DFT results

With PBE+rVV10L, we obtain for HfSnO4 (P-4m2, #115) a volume of 11 Å³ per atom.
Calculations on SnO2 (P6422, #181) with DFT-PBE yield an energy of formation of -1.0 eV per atom. Experiment gives SnO2 (tetragonal, P42/mnm) a formation enthalpy of -577.6 kJ/mol (298.15 K).
With DFT-PBE, we obtain for Cr4Ni2B (Fd-3m, #227) an energy of formation of 0.1 eV per atom.
With PBE+D3(BJ), we obtain for FeSe2 (P63/mmc) an energy of formation of -0.2 eV per atom. Experimentally, FeSe2 (phase not stated) has a formation enthalpy of -108.7 kJ/mol (298.15 K, derived from measured decomposition enthalpy at 857 K, decomposition calorimetry).
With DFT-PBEsol, we obtain for PbZrO3 (Amm2, #38) (ε_biax = -1% in the (010) plane) a lattice constant a of 4.077 Å, a lattice constant b of 5.911 Å, a lattice constant c of 5.935 Å, a density of 8.044 g/cm³, a mean distance to the nearest neighbour of 2.092 Å and a shortest distance from O to its first shell of neighbours of 2.016 Å. Measurements on PbZrO3 (Amm2) find a = 4.134, b = 5.89, c = 5.897 Å (diffraction, on the paper's own axes). Measurements on unstrained PbZrO3 (Pbam) find a density of 8.3 g/cm³.
Calculations on SnSi2O6 (C2, #5) (ε_[001] = -2%, uniaxial) with rev-vdW-DF2 yield a hole mass (harmonic mean over directions) of 2.608 m_e, an energy relative to the unstrained cell of 1.047 meV/atom and a uniaxial stress, positive in tension of -1.382 GPa.
Calculations on K4HgP2 (R-3m, #166) with SCAN yield a mean electron mass of 0.32 electron masses.
With DFT (LDA), we obtain for FeZnO2 (C2/m, #12) (fixed FeNiO2 cell) a net moment of 0.0 μB per atom.
Calculations on Nb3Sb (Pm-3n) (+2% uniaxial strain along [110]) with RPBE (remark: doubtful) yield a density of states within about 0.2 eV of the Fermi level of 0.483 states/eV per atom.
With DFT-PBE, we obtain for Er2Fe2CoCu (Amm2, #38) an energy of formation of -0.1 eV per atom.
With PBE+U, we obtain for Ca2VOsO6 (P21/c, #14) a volume of 12 Å³ per atom.
With HSE06@PBE, we obtain for Ca4PBiO (I4mm) (+0.5% biaxial strain in the (100) plane) a theoretical band gap of 1.9 eV.